Calculated properties

ZrTl2Br6 (R-3, No. 148), two-dimensional structure, number of layers: 1 by r²SCAN+rVV10 → ΔEf -1.5 eV/atom
TiNa2O3 (C2/c, No. 15), (001) slab, 10.0 Å thin film by DFT-HSE06 → surface energy per unit area 0.9 J m⁻²
NbW7 (R-3m), neutral Nb vacancy, 32-atom cell by SG4 → N(E) within ~0.4 eV of EF 0.491 states/eV per atom
rutile titanium dioxide (P4_2/mnm, No. 136), (001) slab, 4.4 Å thin film by DFT-r2SCAN → ionization energy 5.6 eV [experiment: ionisation energy 7.36 eV (single crystal, (001) face, photoelectron spectroscopy)]
Bi4CaSr3Ba4 (I-42m, No. 121) by PET-OMat-S (machine-learned potential) → elastic-constant Debye temperature TD 142.0 K
CuNiF6 (R-3, No. 148), (11-20) slab, 9.7 Å thin film by DFT-PBEsol → calculated bandgap energy 0.0 eV
W3MoSeTe7 (P3m1), Bi substituting for Te (site 3 of 7), 1 in 21 by N12 (remark: doubtful) → total spin moment per cell 0.222 μ_B, largest local magnetic moment (spin contribution) 0.035 μ_B
SrMgCuF8 (Cm) by DFT-PBEsol (remark: doubtful) → 589 nm reflectivity 17.18 %, k (589 nm) 0.954
GaCoRuZr (F-43m, No. 216), (110) slab, 8.6 Å thin film by DFT-r2SCAN → N(E) within ~0.2 eV of EF 0.548 states/eV per atom
Al8Rh2Eu2Si3Ge (I4mm, No. 107) by DFT-r2SCAN (remark: doubtful: it includes the strain energy of another functional's geometry) → ΔEf -0.6 eV/atom
Ba3Y2O6 (I4/mmm) by DFT-PBEsol → ΔEf -3.1 eV/atom
gallium diiodide (GaI2) (C2, No. 5), (100) slab, 20.6 Å thin film by DFT-HSE06 → calculated bandgap energy 3.4 eV